First-principles data

With PBE, we obtain for LiTiSe2 [P-3m1] (on the lattice of LiTiS2) a DOS near EF (about ±0.2 eV) of 0.433 states/eV per atom and an avg. Fermi velocity vF of 4.506 10⁵ m/s.

With AM05, we obtain for TaNbN₂ [P-6m2] (remark: doubtful) a DOS near EF (about ±0.2 eV) of 0.078 states/eV per atom.

With PBE, we obtain for CsCl-type CdAg (at the lattice parameters of MgAg) a DOS near EF (about ±0.2 eV) of 0.245 states/eV per atom, an avg. Fermi velocity vF of 14.71 10⁵ m/s, a polycrystalline shear modulus in the Voigt-Reuss-Hill approximation of 21.55 GPa, a polycrystalline Young's modulus (Hill) of 60.06 GPa, a C11 of 98.65 GPa and a C12 of 91.56 GPa.

Calculations on PtAl [I41/amd] with r2SCAN yield a DOS near EF (about ±0.2 eV) of 0.183 states/eV per atom, an avg. Fermi velocity vF of 10.52 10⁵ m/s, a direction-averaged ωp of 6.133 eV, a ħω_p,ab of 6.745 eV, a c-axis Drude plasma frequency of 4.677 eV and a direction-averaged ρλ of 14.34 10⁻¹⁶ Ω m².

Calculations on TiTaW₂ [Cmm2] with PBE yield a DOS near EF (about ±0.2 eV) of 1.107 states/eV per atom and an avg. Fermi velocity vF of 3.689 10⁵ m/s.

Calculations on WMoN [R3m] with LDA yield a DOS near EF (about ±0.2 eV) of 0.536 states/eV per atom and an avg. Fermi velocity vF of 4.178 10⁵ m/s.

With r2SCAN, we obtain for SiC [P6₃/mmc] a DOS near EF (about ±0.2 eV) of 0.074 states/eV per atom and an energy relative to wurtzite of 856.7 meV atom⁻¹.

With r2SCAN, we obtain for B1 ScSb a DOS near EF (about ±0.2 eV) of 0.145 states/eV per atom, a direction-averaged ωp of 2.631 eV and a direction-averaged ρλ of 49.78 10⁻¹⁶ Ω m².

Calculations on V₃MoAl₂N₂ [P3m1] with r2SCAN yield a DOS near EF (about ±0.2 eV) of 0.679 states/eV per atom.

With r2SCAN, we obtain for fluorite-type PtSn2 [Fm-3m] a DOS near EF (about ±0.2 eV) of 0.316 states/eV per atom, an avg. Fermi velocity vF of 9.351 10⁵ m/s, a direction-averaged ωp of 5.879 eV and a direction-averaged ρλ of 14.74 10⁻¹⁶ Ω m².

Calculations on Pt₇Sb [Fm-3m] with PBE yield a DOS near EF (about ±0.2 eV) of 1.132 states/eV per atom.

With r2SCAN, we obtain for Al [Fm-3m] a DOS near EF (about ±0.2 eV) of 0.357 states/eV per atom, an avg. Fermi velocity vF of 15.33 10⁵ m/s, a direction-averaged ωp of 12.35 eV and a direction-averaged ρλ of 5.343 10⁻¹⁶ Ω m². Experimentally, it has a plasma energy of 14.76 eV (Drude parameter) and a product of resistivity and mean free path of 7.6 10⁻¹⁶ Ω m² (single crystal, by Fuchs' model, residual resistivity against thickness).